[DFT-r2SCAN] Fe2K2O9Si2 [P-1]: maximum local magnetic moment = 3.64 μB, saturation magnetic polarisation J_s = 0.00 T, FM stabilisation energy against the most favourable competing order = -46 meV per magnetic atom
[r2SCAN+rVV10] MgTiTe (magnesium titanium telluride) [P3m1]: maximum local magnetic moment = 1.08 μB, saturation magnetic polarisation J_s = 0.03 T, spin polarization ratio at the Fermi energy (absolute value) = 16 %
[r2SCAN+U] Cu3FeRh4O9 (copper iron rhodium oxide) [P-6m2] (remark: the magnetic order is undecided): maximum local magnetic moment = 3.70 μB, saturation magnetic polarisation J_s = 0.10 T
[r2SCAN+U] CrReO4 (chromium rhenium oxide) [P-1]: maximum local magnetic moment = 2.33 μB, saturation magnetic polarisation J_s = 0.00 T, FM stabilisation energy against the most favourable competing order = -100 meV per magnetic atom [experiment: CrReO4 (C2/m): ordered moment = 1.91 μB (for Cr, 2 K, neutron powder diffraction)]
[r2SCAN+U] FeMnO5P [C2/c]: maximum local magnetic moment = 4.18 μB, saturation magnetic polarisation J_s = 0.00 T, FM stabilisation energy against the most favourable competing order = -117 meV per magnetic atom
[DFT-r2SCAN] Cr8GaGe3C4 [P63/mmc] (remark: the magnetic order is undecided): maximum local magnetic moment = 2.14 μB, saturation magnetic polarisation J_s = 0.00 T, spin polarization ratio at the Fermi energy (absolute value) = 0.00 %, FM stabilisation energy against the most favourable competing order = -44 meV per magnetic atom
[r2SCAN+rVV10] LaTm4OsTe4 [Cm] (remark: 4f moments left out; the magnetic order is undecided): maximum local magnetic moment = 0.06 μB, saturation magnetic polarisation J_s = 0.04 T, spin polarization ratio at the Fermi energy (absolute value) = 10 %
[DFT-r2SCAN] Eu3Hf3Sb4 (europium hafnium antimonide) [P-31m] (remark: the magnetic order is undecided): maximum local magnetic moment = 6.86 μB, saturation magnetic polarisation J_s = 0.26 T, spin polarization ratio at the Fermi energy (absolute value) = 30 %, FM stabilisation energy against the most favourable competing order = -1 meV per magnetic atom